Computed values

We ran DFT (PBEsol) on Mo4Ru3Al (space group Pmmm) and found that its density of electronic states g(E) within roughly 0.2 eV on either side of the Fermi level is 1.134 states/eV per atom.
We ran DFT (r2SCAN) on rhombohedral perovskite LaCoO3 and found that its enthalpy of formation is -2.60 eV/atom. Experimentally, LaCoO3 (R-3c) has a formation enthalpy of -1232 kJ/mol (powder, 298.15 K, acid solution calorimetry).
When MgY2Ag (space group I-4m2) is calculated with DFT (PBEsol), the density of electronic states g(E) within roughly 0.4 eV on either side of the Fermi level is 0.944 states/eV per atom and the total energy with respect to the P4mm-ordered phase is 20.08 meV atom⁻¹.
We ran DFT (PBEsol) on TeSe3O (space group P1) (at 2 GPa) and found that its effective mass of electrons is 0.52 mₑ.
We ran SG4 on Ti3Mo5 (space group P4/mmm) and found that its average volume per atom is 15.3 A^3/atom.
When NbCo2Ag (space group Pm-3m) is calculated with AM05, the density of electronic states g(E) within roughly 0.4 eV on either side of the Fermi level is 0.845 states/eV per atom.
When Be8ZrTa3 (space group Fmmm) is calculated with hybrid DFT (HSE06) (remark: without LO-TO splitting), the top zone-centre optical mode is 721 1/cm.
When Ti6Ga2C (space group P4/mmm) is calculated with DFT (PBEsol), the enthalpy of formation is -0.52 eV/atom.
We ran WC on KClF6 (space group R-3m) (remark: doubtful: it includes the strain energy of another functional's geometry) and found that its enthalpy of formation is -1.28 eV/atom.
When Hg2Zn5S5Se2 (space group R3m) is calculated with DFT (r2SCAN), the enthalpy of formation is -0.70 eV/atom.
When Sc5RhZn4 (space group P4/mmm) is calculated with SevenNet-l3i5 (machine-learned potential), the average volume per atom is 18.4 A^3/atom.
We ran r2SCAN+rVV10 on Si9C7 (space group P3m1) (at 8 GPa) and found that its volumetric change is -6.702 %.